[r²SCAN+D4] trigonal CuPt2Te6 [P-31m]: K_0 = 59 GPa
[r²SCAN+rVV10] Ir3Te8 [R-3]: K_0 = 80 GPa
[r²SCAN] ScCuGe [P-62m]: K_0 = 114 GPa
[GGA-PBEsol] tetragonal GeNi5P [P4/mmm]: K_0 = 216 GPa
[r²SCAN] orthorhombic Ac4GeTe3 [Cmmm]: K_0 = 52 GPa
[r²SCAN+rVV10] CsHgBrCl2 [P4/mmm]: K_0 = 35 GPa
[r²SCAN+rVV10] monoclinic BRbS3 [P21/c]: K_0 = 22 GPa
[r²SCAN] orthorhombic AgGePS [Pca21]: K_0 = 65 GPa
[r²SCAN] hexagonal B3Pd7 [P63mc]: K_0 = 188 GPa
[GGA-PBEsol] hexagonal BaS3Ta [P63/mmc]: K_0 = 57 GPa
[r²SCAN] monoclinic RuTa6W3 [P21/m]: K_0 = 251 GPa
[r²SCAN+rVV10] Hf2Te [C2/m]: K_0 = 89 GPa
[r²SCAN] Sr2Ag2Al [Fdd2]: K_0 = 41 GPa
[r²SCAN] cubic Co2GeZn [Fm-3m]: K_0 = 187 GPa
[r²SCAN] monoclinic Ba3LiO20ScSi4TeZn4 [C2]: K_0 = 96 GPa
[r²SCAN] orthorhombic BaPtSi2 [Pmmn]: K_0 = 74 GPa
[r²SCAN] orthorhombic GeMn8 [Fmmm]: K_0 = 81 GPa
[r²SCAN+rVV10] monoclinic CdCl16K8Pb3 [C2/m]: K_0 = 22 GPa
[r²SCAN] monoclinic PtSr2Zn3 [Cm]: K_0 = 43 GPa
[r²SCAN] Fe6CoSi [P4/mmm]: K_0 = 183 GPa
[r²SCAN+rVV10] defect chalcopyrite mercury gallium sulfide [I-4]: K_0 = 46 GPa; vs experimental value: bulk modulus 48.1 GPa (defect chalcopyrite, powder, high-pressure experiment)
[r²SCAN] monoclinic BaBi2O4 [C2/m]: K_0 = 19 GPa
[r²SCAN] orthorhombic Al4GaSb5 [Imm2]: K_0 = 55 GPa
[r²SCAN+rVV10] monoclinic GeInSb3Zn [Cm]: K_0 = 51 GPa